First-principles data

[PBEsol] GeSb2Se2Te2 (space group R-3m): volume = 26.3 Å³ per atom
[PBE] ordered GaSb0.25P0.75 (space group P-43m), Se_P center, 1/12 substitution: lattice constant a = 5.720 Å, mean distance from the doped site to its 4 nearest neighbours = 2.613 Å, change in volume per atom = 1.883 %
[PBEsol] holmium bismuthide (HoBi) (space group Fm-3m) (remark: doubtful): density of states within about 0.2 eV of the Fermi level = 2.719 states/eV per atom, spin polarisation near the Fermi level = -87.09 %
[PBE] MgSnCTe (space group R3m), (11-20)-oriented surface, film thickness 3.9 Å: electron affinity = 3.72 eV
[LDA] demicheleite-(I) (bismuth sulfide iodide) (space group Pnma), (0 1 0)-oriented surface, film thickness 8.3 Å: computed band gap = 1.84 eV; vs measured: bulk BiSI (Pnma): band gap 1.51 eV (powder, diffuse reflectance)
[r2SCAN] rock-salt scandium monocarbide, H_i^0 center, Sc-rich limit, 54-atom supercell: formation energy = -0.76 eV
[PBEsol+D3(BJ)] AlGaNP (space group R3m), Si_P center, 1/7 substitution (remark: doubtful): net spin moment of the cell = 0.246 μB, largest spin moment on one atom = 0.033 μB
[EAM (force field)] PdNi5 (space group C2/m) (remark: without LO-TO splitting): highest zone-center phonon = 300 cm⁻¹
[PBE] TiTaNbC3 (space group Imm2), (010) surface, 6.6 Å film: work function = 3.48 eV
[PET-OMAD-S (machine-learned potential)] TiSnTe4 (space group Imma): bulk modulus = 27 GPa
[PBE] baddeleyite titania, (0 0 1)-oriented surface, film thickness 10.0 Å: mean distance to the nearest neighbour = 1.844 Å, distance between the film's outermost nuclei = 9.499 Å, shortest distance between two atoms = 1.781 Å
[PBEsol] TaNbN (space group P4/nmm): density of states within about 0.2 eV of the Fermi level = 0.566 states/eV per atom
[HSE06] ordered Sb2Se1.5Te1.5 (space group Pm), two-dimensional (2D) nanosheet, 2L: computed smallest direct gap = 0.662 eV
[PET-OMAD-S (machine-learned potential)] GeSb2Se4 (space group R-3m) (remark: doubtful: it relaxed to a cell whose proportions differ from the given one's by over 8%): bulk modulus = 51 GPa
[PBEsol] Ge2Sn (space group P-3m1), V_Ge^0 center (next to 4 Ge), Sn-rich limit, 24-atom supercell (remark: doubtful: it includes the strain energy of another functional's geometry): formation energy = 2.32 eV
[HSE06] ordered Mg0.5Zn0.5Se0.25Te0.75 (space group Pm), Sb_Te center (site 3 of 3), biaxial ε∥ = +2% in (001) (parent hex. {0001}), 1/12 substitution (remark: doubtful): computed widest gap near the Fermi level = 1.044 eV, net spin moment of the cell = 0.015 μB, largest spin moment on one atom = 0.003 μB
[r2SCAN] SnGe (space group R-3m), (0001) surface, 14.4 Å film, hydrogen-capped (remark: doubtful: it includes the strain energy of another functional's geometry): surface energy relative to the bulk and H2 molecules = 0.432 J/m²
[PBE] Ga2NP (space group R3m), (11-20)-oriented surface, film thickness 5.3 Å: surface energy = 0.65 J/m²
[optB86b-vdW] rock-salt zirconium mononitride, (0 0 1)-oriented surface, film thickness 6.8 Å: work function = 2.54 eV; vs measured: ZrN (Fm-3m): work function 3.9 eV
[revTPSS] Ni4P2SbAsS4 (space group P1): density of states within about 0.4 eV of the Fermi level = 0.500 states/eV per atom
[PET-OMAD-S (machine-learned potential)] HfZrCN (space group R3m), V_N^0 center, 28-atom cell, μi = μi(pure element): formation energy = 3.67 eV
[MACE-MPA-0 (machine-learned potential)] NbWS4 (space group Cm) (remark: doubtful: it includes the strain energy of another functional's geometry): formation energy = -0.89 eV per atom
[SevenNet-0+D3(BJ) (machine-learned potential)] Sr2TiSnO6 (space group P4/mmm): volume = 12.8 Å³ per atom
[HSE06] Sc3C2F (space group P-3m1), (11-20)-oriented surface, film thickness 5.0 Å: computed smallest direct gap = 0.974 eV
[PBE+D3] zinc-blende indium(III) antimonide, (1 1 0)-oriented surface, film thickness 9.4 Å: ionization energy = 4.43 eV; vs measured: ionisation energy 4.77 eV (single crystal, (110) face, 300 K, p-type, 5e14 cm-3, photoelectric emission)
[revPBE] B2 HfRu (space group Pm-3m), (1 1 0)-oriented surface, film thickness 9.1 Å: density of states within about 0.2 eV of the Fermi level = 0.601 states/eV per atom
[PBEsol] ordered Sn0.25Si0.25Ge0.5 (space group R3m), Ga_Si center, 1/7 substitution: computed gap between filled and empty levels = 0.000 eV
[PBE] In2GaPAs2 (space group P3m1), (11-20)-oriented surface, film thickness 6.3 Å: ionization energy = 5.08 eV
[RPBE] ordered SrHf0.5Ti0.5O3 (space group I4/m), (1 0 0)-oriented surface, film thickness 11.2 Å (remark: doubtful: it includes the strain energy of another functional's geometry): surface energy = 0.83 J/m²
[PBEsol] diamond cubic Si (space group Fd-3m), (111) surface, 12.6 Å film, hydrogen-capped: electron affinity = 3.87 eV
[LAK] β-tin monotelluride, (0 0 1)-oriented surface, film thickness 18.9 Å (remark: doubtful: it includes the strain energy of another functional's geometry): surface energy = 0.10 J/m²
[PBEsol] NiCo2S4 (space group I41/amd): density of states within about 0.4 eV of the Fermi level = 0.565 states/eV per atom